Computed values

hexagonal Sr₂H₃NO₆ (P6̄2m, No. 189) by sX-LDA => calculated widest gap near the Fermi level 4.694 eV, calculated gap between filled and empty levels 4.694 eV
trigonal In₂AlPSb₂ (P3m1, No. 156) by HISS => calculated widest gap near the Fermi level 0.317 eV, calculated gap between filled and empty levels 0.317 eV
cubic Ba₂ZrTiO₆ (Fm3̄m, No. 225), Sc dopant on a Zr site (Sc_Zr), 1-in-4 replacement by DFT-PBEsol => calculated widest gap near the Fermi level 2.437 eV, calculated gap between filled and empty levels 0.000 eV; vs experiment: undoped Ba2ZrTiO6 (alloy, Pm-3m): band gap = 3.3 eV (diffuse reflectance)
monoclinic Na₂Te₃Mo₃O₁₆ (C2, No. 5), neutral O vacancy (V_O) (site 3 of 8), 24-atom simulation cell by DFT-HSE06 => calculated widest gap near the Fermi level 2.336 eV, calculated gap between filled and empty levels 2.336 eV, net spin moment of the cell 2 μB; vs experiment: undoped Na2Te3Mo3O16 (C2): band gap = 2.95 eV
rhombohedral ordered Hg₀.₂₅Zn₀.₇₅S (R3m, No. 160), neutral antisite Hg on the Zn sublattice (Hg_Zn) (site 2 of 6), 48-atom simulation cell by DFT-HSE06 => calculated widest gap near the Fermi level 1.358 eV, calculated gap between filled and empty levels 1.358 eV
RuOsTe4 (P2/m) by DFT-HSE06 => calculated widest gap near the Fermi level 1.174 eV, calculated gap between filled and empty levels 1.174 eV
WMoSSe₃, neutral Se vacancy (V_Se) (site 1 of 3) in a sheet, 36-atom simulation cell by GFN1-xTB (tight binding) => calculated widest gap near the Fermi level 1.082 eV, calculated gap between filled and empty levels 1.082 eV
orthorhombic Mg₂C₃ (Pnnm, No. 58), Sn dopant on a Mg site (Sn_Mg), 1-in-12 replacement by mBJ => calculated widest gap near the Fermi level 2.004 eV, calculated gap between filled and empty levels 2.004 eV
trigonal Sc₅AlN₆ (P3̄m1, No. 164) by RS-DDH => calculated widest gap near the Fermi level 0.911 eV, calculated gap between filled and empty levels 0.911 eV
monoclinic Ag₃P₁₁ (Cm, No. 8), Sn dopant on a P site (Sn_P) (site 5 of 7), 1-in-22 replacement by DFT-HSE06 => calculated widest gap near the Fermi level 0.870 eV, calculated gap between filled and empty levels 0.000 eV
1T-HfS2 (P-3m1) by HISS => calculated widest gap near the Fermi level 2.197 eV, calculated gap between filled and empty levels 2.197 eV; vs experiment: band gap = 2.0 eV (1T layered)
tetragonal Sr₄BiTe₂Br (I4/mmm, No. 139), I dopant on a Br site (I_Br), 1-in-4 replacement by DD-RSH-CAM => calculated widest gap near the Fermi level 1.919 eV, calculated gap between filled and empty levels 1.919 eV
rhombohedral BaSrTl₂I₆ (R3, No. 146), Te dopant on an I site (Te_I) (site 1 of 2), doped with 8.33% tellurium by DFT-HSE06 => calculated widest gap near the Fermi level 2.801 eV, calculated gap between filled and empty levels 0.994 eV, net spin moment of the cell 1 μB, largest spin moment on one atom 0.707 μB
orthorhombic ZnSnPAs (I2₁2₁2₁, No. 24), Au dopant on a Zn site (Au_Zn), 1-in-8 replacement by DFT-r2SCAN => calculated widest gap near the Fermi level 0.373 eV, calculated gap between filled and empty levels 0.000 eV
orthorhombic ordered ZnSe₀.₄Te₀.₆ (Imm2, No. 44) by TASK => calculated widest gap near the Fermi level 2.249 eV, calculated gap between filled and empty levels 2.249 eV
hexagonal LiNbO₂ (P6₃/mmc, No. 194) by mBEEF => calculated widest gap near the Fermi level 1.834 eV, calculated gap between filled and empty levels 1.834 eV
hexagonal LaHBr₂ (P6₃/mmc, No. 194), neutral interstitial O atom (Oᵢ), 32-atom simulation cell by HSE06+D3(BJ) => calculated widest gap near the Fermi level 4.915 eV, calculated gap between filled and empty levels 4.915 eV
zinc-blende MgSe, Rh dopant on a Mg site (Rh_Mg), doped with 3.7% rhodium by DFT-r2SCAN => calculated widest gap near the Fermi level 1.285 eV, calculated gap between filled and empty levels 1.285 eV; vs experiment: undoped MgSe (zinc blende, F-43m): band gap = 4.05 eV (300 K)
NaCaLaF6 (P3), Y substituting for La, 1 in 6 by DFT-HSE06 => calculated widest gap near the Fermi level 9.565 eV, calculated gap between filled and empty levels 9.565 eV
rhombohedral TiTa₃O₆ (R3̄, No. 148) by HISS => calculated widest gap near the Fermi level 1.528 eV, calculated gap between filled and empty levels 1.528 eV
NiAs-type BaO, Ti dopant on a Ba site (Ti_Ba), 1-in-18 replacement by HISS => calculated widest gap near the Fermi level 3.025 eV, calculated gap between filled and empty levels 1.492 eV; vs experiment: undoped BaO (Fm-3m): band gap = 3.9 eV
rhombohedral Ga₃N₂P (R3, No. 146) by B3PW91 => calculated widest gap near the Fermi level 1.522 eV, calculated gap between filled and empty levels 1.522 eV
orthorhombic NiGaAlO₄ (Imma, No. 74) by DSH (remark: not the ground state) => calculated widest gap near the Fermi level 5.169 eV, calculated gap between filled and empty levels 5.169 eV, largest spin moment on one atom 1.785 μB
HP-clinoenstatite MgSiO₃, Ge dopant on a Si site (Ge_Si), 1-in-12 replacement by DFT-HSE06 => calculated widest gap near the Fermi level 6.330 eV, calculated gap between filled and empty levels 6.330 eV; vs experiment: undoped MgSiO3 (enstatite, Pbca): band gap = 8.8 eV (300 K, normal-incidence specular reflectance)
tiemannite (HgSe), B dopant on a Hg site (B_Hg), doped with 12.5% boron by DFT-HSE06 (remark: doubtful) => calculated widest gap near the Fermi level 0.415 eV; vs experiment: undoped HgSe (F-43m): band gap = 0.0 eV (zero-gap material)
monoclinic Ba₂LaNbO₆ (C2/m, No. 12) by DFT-HSE06 => calculated widest gap near the Fermi level 4.618 eV, calculated gap between filled and empty levels 4.618 eV
ScIn3S6 (P21/m), neutral In vacancy (site 2 of 3), 40-atom cell by DFT-HSE06 => calculated widest gap near the Fermi level 1.768 eV, calculated gap between filled and empty levels 0.000 eV
In3Ga5P8 (Amm2) by AM05 => calculated widest gap near the Fermi level 1.221 eV, calculated gap between filled and empty levels 1.221 eV
KCuS (Pnma), Te substituting for S, 1 in 8 by HSE12s => calculated widest gap near the Fermi level 3.166 eV, calculated gap between filled and empty levels 3.166 eV
RbK3Na2Bi2 (P3m1) by DFT-HSE06 => calculated widest gap near the Fermi level 0.440 eV, calculated gap between filled and empty levels 0.440 eV
tetragonal GeS₂ (I4̄2d, No. 122) by LAK => calculated widest gap near the Fermi level 3.280 eV, calculated gap between filled and empty levels 3.280 eV; vs experiment: GeS2 (phase not stated): band gap = 3.4 eV
monoclinic Hf₂MoO₆ (C2/m, No. 12) by HISS (remark: doubtful: the cells may differ in a second way, such as a distortion that only some of them made, so their differences needn't come from the stated change) => calculated widest gap near the Fermi level 1.865 eV, calculated gap between filled and empty levels 1.865 eV